First-principles data

SevenNet-l3i5 (machine-learned potential) run on Na2InPb in F-43m, #216 (remark: without LO-TO splitting) finished: highest optical phonon frequency at Γ = 132 cm^-1
PET-OMAD-S (machine-learned potential) run on GeSb2Se2Te2 in Imm2, #44 (remark: without LO-TO splitting) finished: highest optical phonon frequency at Γ = 193 cm^-1
PBE+D3(BJ) run on ordered Cd0.5Hg0.5S in P3m1, #156 (remark: without LO-TO splitting) finished: highest optical phonon frequency at Γ = 286 cm^-1
SevenNet-0+D3(BJ) (machine-learned potential) run on MgSn2ZnO4 in P4mm, #99 (remark: without LO-TO splitting) finished: highest optical phonon frequency at Γ = 528 cm^-1
MACE-MPA-0 (machine-learned potential) run on Ir2Si in P6_3/mmc, #194, under 5 GPa (remark: without LO-TO splitting) finished: highest optical phonon frequency at Γ = 335 cm^-1
DFT-r2SCAN run on B2 ZrRu in Pm-3m (remark: without LO-TO splitting) finished: highest optical phonon frequency at Γ = 187 cm^-1
GFN1-xTB (tight binding) run on SnGeSi4 in P3m1, #156 (remark: without LO-TO splitting) finished: highest optical phonon frequency at Γ = 427 cm^-1
MACE-MPA-0 (machine-learned potential) run on RhNiAl2 in P4/mmm, +2.4% uniaxial strain along [001] (remark: without LO-TO splitting) finished: highest optical phonon frequency at Γ = 349 cm^-1
GFN1-xTB (tight binding) run on NbMoS2Se2 in Pm, #6 (remark: without LO-TO splitting) finished: highest optical phonon frequency at Γ = 340 cm^-1
r²SCAN+D3(BJ) run on ordered AlP0.5As0.5 in R3m, #160 (remark: without LO-TO splitting) finished: highest optical phonon frequency at Γ = 455 cm^-1
DFT-PBE run on tetragonal barium titanate in P4mm, #99 (remark: without LO-TO splitting) finished: highest optical phonon frequency at Γ = 572 cm^-1; vs measured: highest zone-centre phonon 519 cm⁻¹ (polycrystal, Raman)
CHGNet 0.3.0 (machine-learned potential) run on Ca2Zn3O5 in Immm, #71 (remark: without LO-TO splitting) finished: highest optical phonon frequency at Γ = 601 cm^-1
DFT (LDA) run on CuGaF2Cl2 in P4mm, #99 (remark: doubtful; without LO-TO splitting) finished: highest optical phonon frequency at Γ = 609 cm^-1
MACE-MPA-0 (machine-learned potential) run on CaBi2O6 in P4_2/mnm, #136 (remark: without LO-TO splitting) finished: highest optical phonon frequency at Γ = 612 cm^-1
DFT (LDA) run on Zn2PI in P3m1, #156 (remark: without LO-TO splitting) finished: highest optical phonon frequency at Γ = 365 cm^-1
PET-OMAD-S+D3(BJ) (machine-learned potential) run on ZnSiN2 in P3m1 (remark: without LO-TO splitting) finished: highest optical phonon frequency at Γ = 1017 cm^-1
PET-OMat-S (machine-learned potential) run on In2AlSbAs2 in I-4m2, #119, -3% equibiaxial strain in (001) (remark: without LO-TO splitting) finished: highest optical phonon frequency at Γ = 335 cm^-1
PET-OMat-S (machine-learned potential) run on RuFe3N in C2 (remark: without LO-TO splitting) finished: highest optical phonon frequency at Γ = 621 cm^-1
DFT (LDA) run on PbSb2S2Te2 in R-3m, #166 (remark: without LO-TO splitting) finished: highest optical phonon frequency at Γ = 241 cm^-1
PET-MAD-S 1.6 (machine-learned potential) run on InAlAsBi in P3m1, #156 (remark: without LO-TO splitting) finished: highest optical phonon frequency at Γ = 342 cm^-1
BLYP run on ordered Mg0.5Cd0.5Te in R3m, #160, with the lattice vectors of MgZnTe2 (remark: without LO-TO splitting) finished: highest optical phonon frequency at Γ = 261 cm^-1
PET-MAD-S 1.6 (machine-learned potential) run on Cu2NiO3 in P4_2/mmc, #131 (remark: without LO-TO splitting) finished: highest optical phonon frequency at Γ = 635 cm^-1
PET-MAD-S 1.6 (machine-learned potential) run on BaSb2 in P6/mmm, #191 (remark: without LO-TO splitting) finished: highest optical phonon frequency at Γ = 103 cm^-1
MACE-MPA-0 (machine-learned potential) run on La2BiAlO6 in P4/mmm (remark: without LO-TO splitting) finished: highest optical phonon frequency at Γ = 761 cm^-1